Crystal	Symmetry	Case	Functional	Result	measured
rock-salt TiN	Fm-3m	-	DFT-r2SCAN	unit-cell parameter a 4.233 Å; density ρ 5.419 g/cc; nearest-neighbor distance averaged over all atoms 2.116 Å; average bond length from Ti to its 6 closest atoms 2.116 Å	a = 4.242 Å (X-ray diffraction), density 5.4 g/cm³ (cubic (fcc))
GeBi₂Te₄	R3̄m, No. 166	under uniaxial strain of -1.5% in the [11̄00] direction	r2SCAN+rVV10	unit-cell parameter a 4.288 Å; c lattice constant 42.23 Å; density ρ 7.347 g/cc; nearest-neighbor distance averaged over all atoms 3.013 Å; minimum first-shell distance around Te 2.981 Å; first-shell Te bond distance (max.) 3.257 Å	unstrained GeBi2Te4 (R-3m): a = 4.318, c = 41.217 Å (300 K, powder XRD); unstrained GeBi2Te4 (hexagonal, R-3m): density 7.54 g/cm³ (experimental density)
Sr₂GeO₄	P2₁/m, No. 11	under 4 GPa pressure	DFT-r2SCAN	unit-cell parameter a 5.608 Å; unit-cell edge length b 5.673 Å; c lattice constant 6.927 Å; density ρ 5.000 g/cc; nearest-neighbor distance averaged over all atoms 1.949 Å; minimum first-shell distance around O 1.745 Å	-
InGa₃As₂Sb₂	R3m, No. 160	(112̄0) in-plane biaxial strain of -1.5%	DFT-r2SCAN	unit-cell parameter a 4.211 Å; c lattice constant 41.26 Å; density ρ 5.570 g/cc; nearest-neighbor distance averaged over all atoms 2.527 Å; minimum first-shell distance around As 2.432 Å; first-shell As bond distance (max.) 2.555 Å	-
MgLiVO₄	Cmcm, No. 63	under 2.5 GPa pressure	DFT-HSE06	unit-cell parameter a 5.586 Å; unit-cell edge length b 8.510 Å; c lattice constant 6.163 Å; density ρ 3.314 g/cc; nearest-neighbor distance averaged over all atoms 1.775 Å; minimum first-shell distance around V 1.663 Å	MgLiVO4 (Cmcm): a = 5.628, b = 8.612, c = 6.238 Å (293 K, diffraction, on the paper's own axes)
Mo₂Ru₃Ni	P6̄m2, No. 187	-	DFT-PBEsol	unit-cell parameter a 2.721 Å; c lattice constant 12.74 Å; density ρ 11.26 g/cc; nearest-neighbor distance averaged over all atoms 2.616 Å; minimum first-shell distance around Ru 2.565 Å; first-shell Ru bond distance (max.) 2.721 Å	-
Ru₂RhAl₃	Cmmm, No. 65	-	DFT-r2SCAN	unit-cell parameter a 4.215 Å; unit-cell edge length b 12.65 Å; c lattice constant 2.976 Å; density ρ 8.078 g/cc; nearest-neighbor distance averaged over all atoms 2.571 Å	-
MgTiIrGa	F4̄3m, No. 216	-	DFT-PBEsol	unit-cell parameter a 6.176 Å; density ρ 9.422 g/cc; nearest-neighbor distance averaged over all atoms 2.674 Å	-
GaAlAsSb	P3m1, No. 156	(0001) in-plane biaxial strain of -3.6%	DFT-r2SCAN	unit-cell parameter a 4.013 Å; c lattice constant 6.987 Å; density ρ 4.999 g/cc; nearest-neighbor distance averaged over all atoms 2.476 Å; minimum first-shell distance around Sb 2.549 Å; first-shell Sb bond distance (max.) 2.672 Å	-
Sr3InO	Pm-3m	-	DFT-r2SCAN	unit-cell parameter a 5.207 Å; density ρ 4.630 g/cc; nearest-neighbor distance averaged over all atoms 2.819 Å	-
α-CO	P213	at 1.5 GPa	HSE06+D3	unit-cell parameter a 5.216 Å; density ρ 1.311 g/cc; nearest-neighbor distance averaged over all atoms 1.130 Å; minimum first-shell distance around O 1.130 Å; first-shell O bond distance (max.) 1.130 Å	CO (cubic, P213) at ambient pressure: a = 5.64 Å; CO (solid, P213) at ambient pressure: density 1.05 g/cm³ (corrected to 0 K)
SiGe₂S₆	Fdd2, No. 43	-	DFT-PBEsol	unit-cell parameter a 11.04 Å; unit-cell edge length b 22.06 Å; c lattice constant 7.958 Å; density ρ 2.507 g/cc; nearest-neighbor distance averaged over all atoms 2.180 Å	-
RbPBr₆	C2/m, No. 12	(001) in-plane biaxial strain of -1.5%	DFT-HSE06	unit-cell parameter a 11.01 Å; unit-cell edge length b 7.910 Å; c lattice constant 8.413 Å; density ρ 3.383 g/cc; nearest-neighbor distance averaged over all atoms 2.505 Å; minimum first-shell distance around Br 2.321 Å	-
CaZrIr₂	P4/mmm, No. 123	(001) in-plane biaxial strain of -4.5%	DFT-r2SCAN	unit-cell parameter a 3.095 Å; c lattice constant 7.479 Å; density ρ 11.96 g/cc; nearest-neighbor distance averaged over all atoms 2.812 Å; minimum first-shell distance around Ca 3.025 Å; first-shell Ca bond distance (max.) 3.739 Å	-
ZrAuZn₄	P6/mmm, No. 191	-	DFT-r2SCAN	unit-cell parameter a 4.294 Å; c lattice constant 6.001 Å; density ρ 9.527 g/cc; nearest-neighbor distance averaged over all atoms 2.619 Å	-
As₂OS₂	P1, No. 1	-	r2SCAN+D3(BJ)	unit-cell parameter a 4.377 Å; unit-cell edge length b 5.484 Å; c lattice constant 8.744 Å; density ρ 3.694 g/cc; nearest-neighbor distance averaged over all atoms 2.083 Å; average bond length from S to its 2 closest atoms 2.299 Å	-
RuO₂	P4₂/mnm, No. 136	-	DFT-r2SCAN	unit-cell parameter a 4.480 Å; c lattice constant 3.107 Å; density ρ 7.088 g/cc; nearest-neighbor distance averaged over all atoms 1.934 Å; minimum first-shell distance around Ru 1.934 Å; first-shell Ru bond distance (max.) 1.984 Å	a = 4.51, c = 3.11 Å (tetragonal), density 6.97 g/cm³ (tetragonal, relative density)
Hf₂SnPtSe₈	P2/m, No. 10	under uniaxial strain of +2.4% in the [100] direction	r2SCAN+D3(BJ)	unit-cell parameter a 6.620 Å; unit-cell edge length b 3.741 Å; c lattice constant 12.11 Å; density ρ 7.214 g/cc; nearest-neighbor distance averaged over all atoms 2.626 Å; minimum first-shell distance around Se 2.542 Å	-
Be₂Zn₄S₂TeSe₃	C2, No. 5	-	DFT-r2SCAN	unit-cell parameter a 5.466 Å; unit-cell edge length b 16.57 Å; c lattice constant 5.465 Å; density ρ 4.752 g/cc; nearest-neighbor distance averaged over all atoms 2.329 Å; lattice angle β of the conventional cell 90.32 degrees	-
CsRbNa₂Ti₂O₆	Amm2, No. 38	under uniaxial strain of +2.4% in the [100] direction	DFT-r2SCAN	unit-cell parameter a 5.722 Å; unit-cell edge length b 5.942 Å; c lattice constant 10.96 Å; density ρ 4.064 g/cc; nearest-neighbor distance averaged over all atoms 2.126 Å; minimum first-shell distance around Cs 2.932 Å	-
Cs₄AgI₃	Cmmm, No. 65	under 2 GPa pressure	DFT-r2SCAN	unit-cell parameter a 10.46 Å; unit-cell edge length b 14.72 Å; c lattice constant 5.179 Å; density ρ 4.249 g/cc; nearest-neighbor distance averaged over all atoms 3.650 Å; minimum first-shell distance around Ag 3.617 Å	-
L12 MnPt₃	Pm3̄m, No. 221	-	DFT-r2SCAN	unit-cell parameter a 3.909 Å; density ρ 17.79 g/cc; nearest-neighbor distance averaged over all atoms 2.764 Å	a = 3.897 Å (diffraction)
Ga₃Al₂BAs₆	P3m1, No. 156	(0001) in-plane biaxial strain of +1.6%	DFT-HSE06	unit-cell parameter a 3.984 Å; c lattice constant 19.16 Å; density ρ 4.564 g/cc; nearest-neighbor distance averaged over all atoms 2.377 Å; minimum first-shell distance around As 2.060 Å; first-shell As bond distance (max.) 2.467 Å	-
PbSbO₂I	I4mm, No. 107	-	DFT-HSE06	unit-cell parameter a 3.920 Å; c lattice constant 13.99 Å; density ρ 7.536 g/cc; nearest-neighbor distance averaged over all atoms 2.487 Å	-
Cu₂MnSiSe₄	I4̄2m, No. 121	(001) in-plane biaxial strain of +1.6%	DFT-HSE06	unit-cell parameter a 5.770 Å; c lattice constant 10.75 Å; density ρ 4.880 g/cc; nearest-neighbor distance averaged over all atoms 2.373 Å; minimum first-shell distance around Se 2.299 Å; first-shell Se bond distance (max.) 2.605 Å	-
CsIrS₂	P3̄m1, No. 164	-	DFT-r2SCAN	unit-cell parameter a 3.734 Å; c lattice constant 7.548 Å; density ρ 7.093 g/cc; nearest-neighbor distance averaged over all atoms 2.675 Å	-
HfSb₂	I4/mmm, No. 139	-	DFT-r2SCAN	unit-cell parameter a 3.791 Å; c lattice constant 9.501 Å; density ρ 10.27 g/cc; nearest-neighbor distance averaged over all atoms 3.040 Å	-
AlB2-type TiB2	P6/mmm	-	DFT-r2SCAN	unit-cell parameter a 3.025 Å; c lattice constant 3.222 Å; density ρ 4.519 g/cc; nearest-neighbor distance averaged over all atoms 1.956 Å; minimum first-shell distance around Ti 2.376 Å; first-shell Ti bond distance (max.) 2.376 Å	a = 3.031, c = 3.238 Å (diffraction), density 4.52 g/cm³ (hexagonal, theoretical density)
Ti₄ZnCoN₂	Amm2, No. 38	(010) in-plane biaxial strain of -2.4%	DFT-PBEsol	unit-cell parameter a 4.043 Å; unit-cell edge length b 2.966 Å; c lattice constant 15.12 Å; density ρ 6.295 g/cc; nearest-neighbor distance averaged over all atoms 2.126 Å; minimum first-shell distance around Ti 2.016 Å	-
Hf₂TiSiC₄	P3m1, No. 156	-	DFT-r2SCAN	unit-cell parameter a 3.404 Å; c lattice constant 11.01 Å; density ρ 7.228 g/cc; nearest-neighbor distance averaged over all atoms 2.022 Å	-
Sr₂ZrTiO₆	Pm, No. 6	-	DFT-r2SCAN	unit-cell parameter a 5.905 Å; unit-cell edge length b 3.880 Å; c lattice constant 8.186 Å; density ρ 3.894 g/cc; nearest-neighbor distance averaged over all atoms 2.006 Å; lattice angle β of the conventional cell 111.1 degrees	-
Al₄P₃As	R3m, No. 160	(0001) in-plane biaxial strain of -1%	DFT-r2SCAN	unit-cell parameter a 3.866 Å; c lattice constant 38.46 Å; density ρ 2.760 g/cc; nearest-neighbor distance averaged over all atoms 2.372 Å; minimum first-shell distance around P 2.367 Å; first-shell P bond distance (max.) 2.370 Å	-